Calculated properties

| Formula | Space group | System | Functional | Remark | Result | lab value |
|---|---|---|---|---|---|---|
| Ti₃Pd₅ | P4/mmm | ε_biax = +3% in the (001) plane | DFT-PBEsol | - | lowest Γ-point phonon frequency excluding acoustic modes (imaginary reported as negative) 53.77 cm⁻¹ | - |
| VS2 | P42/mnm | - | DFT-r2SCAN | - | average volume per atom 17.3 A^3/atom | - |
| Cs₂Li₄Br₅Cl | I4̄2m | at 1 GPa | DFT-HSE06 | - | calculated direct gap E_g,dir 6.013 eV | - |
| ordered In₀.₂₅Ga₀.₇₅N | P4̄m2 | - | PET-MAD-S 1.6 (machine-learned potential) | - | ΔE_f -0.50 eV atom⁻¹ | - |
| Ga₄BAs₅ | R3m | - | r2SCAN+D4 | - | average volume per atom 20.7 A^3/atom | - |
| SnGeSi₄ | I4̄m2 | - | GAM | - | lowest Γ-point phonon frequency excluding acoustic modes (imaginary reported as negative) 92.61 cm⁻¹ | - |
| Sr3Ca3Pt3Ag2Au | C2 | -1.2% biaxial strain in the (100) plane | DFT-HSE06 | - | electronic DOS in a window of about ±0.4 eV centered on the Fermi energy 0.340 states/eV per atom; strain-induced change in total energy 2.356 meV per atom; mean in-plane stress σ_∥ (positive = tensile) -1.194 GPa | - |
| CsAuF6 | R-3m | -1% biaxial strain in the (0001) plane | PET-MAD-S 1.6 (machine-learned potential) | without LO-TO splitting | highest optical phonon frequency at Γ 617 cm⁻¹ | unstrained CsAuF6 (R-3): highest zone-centre phonon 640 cm⁻¹ (powder, infrared absorption) |
| Zr₃PdPt₂Zn₃In₃ | Imm2 | at 5 GPa | DFT-r2SCAN | - | length of lattice vector a 4.611 Å; unit cell dimension b 13.84 Å; c-axis lattice parameter 6.493 Å; density 10.51 g cm⁻³; average nearest-neighbor distance ⟨d_NN⟩ 2.794 Å; shortest Zn nearest-neighbour distance 2.767 Å | - |
| Pt₆AuAs | Fm3̄m | - | DFT-r2SCAN | - | lowest Γ-point phonon frequency excluding acoustic modes (imaginary reported as negative) -120.9 cm⁻¹ | - |
| W2SnP | P4mm | - | HSEsol | without LO-TO splitting | highest optical phonon frequency at Γ 359 cm⁻¹ | - |
| Pd₇Sb | Fm3̄m | - | DFT-r2SCAN | - | electronic DOS in a window of about ±0.2 eV centered on the Fermi energy 1.151 states/eV per atom | - |